First-principles data

MgSiO3 (space group Pbcn) (-4.5% biaxial strain in the (010) plane) was studied in MACE-MPA-0 (machine-learned potential), where its volume per atom equals 10.6 A^3/atom. Measurements on unstrained MgSiO3 (Pbcn) find a volume of 11.19 Å³/atom (diffraction).